fluorite-type nickel disilicide, +2% biaxial strain parallel to (111), zero out-of-plane strain | SevenNet-l3i5 (machine-learned potential) | lowest q = 0 optical phonon frequency ν_opt (minus sign if imaginary) 222.2 1/cm
La2Pd2Pb (P4/mbm, no. 127) | DFT (PBE) | average volume per atom 25.9 Å^3/atom [observed: volume 24.87 Å³/atom (diffraction)]
AsTaSe4 (Cmmm, no. 65) | DFT (PBE) | lowest q = 0 optical phonon frequency ν_opt (minus sign if imaginary) -95.73 1/cm
magnesium germanium nitride (MgGeN2) (R3m, no. 160) | PW91 | second-order elastic constant C44 52.42 GPa
ordered GeS0.5Se0.5 (Pmn21, no. 31), [100], [001] shear strain component = +2.4% | rVV10 | strain energy 1.430 meV/atom | shear stress τ 0.815 GPa
NaAg2 (Fd-3m, no. 227) | r2SCAN+D4 | mean density of states in a window of roughly ±0.2 eV centred on EF 0.285 states/eV per atom
KLaHfZrO6 (F-43m, no. 216) | DFT (PBEsol) (remark: doubtful) | electron effective mass 2.35 mₑ
Sr2HfPbO6 (Fm-3m, no. 225) | DFT-LDA | average volume per atom 14.0 Å^3/atom
Ta3TiSi8 (C222, no. 21) | DFT (PBEsol) | mean density of states in a window of roughly ±0.4 eV centred on EF 0.314 states/eV per atom
Li2TaNbO6 (Amm2, no. 38) | AM05 | computed Eg 3.32 eV
cubic sodium thiophosphate, uniaxial ε_[111] = +4.5%, ε⊥ = 0 | DFT (PBEsol) | lowest q = 0 optical phonon frequency ν_opt (minus sign if imaginary) 55.65 1/cm | one-third of the trace of the high-frequency dielectric tensor 4.240 | directionally averaged long-wavelength refractive index 2.059 | optical birefringence (extraordinary minus ordinary) -0.012
ordered Mg0.5Zn0.5O (P3m1, no. 156) | DFT (PBE) (remark: without LO-TO splitting) | highest optical phonon frequency at Γ 584 1/cm
AlB2N3 (Cm, no. 8) | rev-vdW-DF2 | shortest B nearest-neighbour distance 1.480 Å | longest B bond length in the first coordination shell 1.490 Å
Be2MgZn2O5 (Cm, no. 8), -1.5% biaxial strain parallel to (001) | DFT (PBEsol) | longest Zn bond length in the first coordination shell 1.964 Å | relative change in the (001) interplanar spacing 2.017 %
ZnGa4 (Ccce, no. 68) | DFT (PBE) | ΔHf 0.04 eV atom⁻¹
beta-GaAlO3, -1% biaxial strain parallel to (001) | vdW-DF2 | electron effective mass 0.33 mₑ
ordered Mg0.5Cd0.5S (P3m1, no. 156), +3% [11-20] uniaxial strain | HSE06@PBE | computed lowest direct band-gap energy E_dir 2.759 eV
CsKH6SnO6 (R3, no. 146) | r2SCAN meta-GGA | computed lowest direct band-gap energy E_dir 4.366 eV
Fe2CoNi (P2/m), -2% uniaxial strain along [010] | DFT (PBEsol) | average volume per atom 10.9 Å^3/atom
YSc2In2N5 (I4/mmm, no. 139) | DFT (PBE) (remark: doubtful: it includes the strain energy of another functional's geometry) | energy difference ΔE with respect to the I4mm ordered configuration -11.74 meV/atom
diamond cubic Si (Fd-3m) | DFT (PBE) | vL (polycrystal) 8.686 km s⁻¹ | polycrystalline transverse sound velocity 5.228 km s⁻¹ | θD^el 628.8 K [observed: longitudinal speed of sound 8.4 km/s (298 K), transverse speed of sound 5845 m/s (diamond, 298 K), Debye temperature 645 K (diamond, 300 K)]
Mg3Cu2O4Cl2 (I4/mmm), at 12 GPa | DFT-LDA | computed Eg 0.00 eV
barium nickel vanadate (BaNi2V2O8) (R-3, no. 148) | PW91 | hole eff. mass (directional harmonic avg.) 3.972 mₑ | largest single-site spin moment (m_max) 1.383 μ_B [observed: ordered moment 1.55 μB (for Ni, 8 K, neutron powder diffraction)]
YCo4Al8 (I4/mmm, no. 139) | PET-OMat-S (machine-learned potential) | average volume per atom 14.3 Å^3/atom
ordered TiGa0.5Al0.5 (P4/mmm, no. 123), +1.5% biaxial strain parallel to (001) | DFT (PBEsol) | average volume per atom 15.7 Å^3/atom
TaAgCo2 (P4/mmm, no. 123) | SevenNet-0 (machine-learned potential) | bulk modulus B0 170 GPa
copper aluminum oxide (CuAlO2) (R-3m, no. 166) | SevenNet-0 (machine-learned potential) (remark: without LO-TO splitting) | highest optical phonon frequency at Γ 634 1/cm [observed: highest zone-centre phonon 773 cm⁻¹ (delafossite 3R, powder, 300 K, Raman spectroscopy)]
Sc2InAl2N5 (C2/m, no. 12) | PET-OMat-S (machine-learned potential) | polycrystalline transverse sound velocity 4.848 km s⁻¹ | θD^el 729.3 K
In3NAsSb (P3m1) | DFT (PBEsol) | average volume per atom 25.4 Å^3/atom
LaHg2 (P6/mmm) | rVV10 | average volume per atom 27.3 Å^3/atom [observed: volume 25.83 Å³/atom (diffraction)]
Hg3S2Se (P3m1, no. 156), with the lattice vectors of Cd3S2Se | PET-OMat-S (machine-learned potential) | bulk modulus B0 53 GPa
ordered Si0.75Sn0.25 (P-4m2, no. 115), +0.8% biaxial strain parallel to (001) | MACE-MPA-0 (machine-learned potential) | lowest q = 0 optical phonon frequency ν_opt (minus sign if imaginary) 110.9 1/cm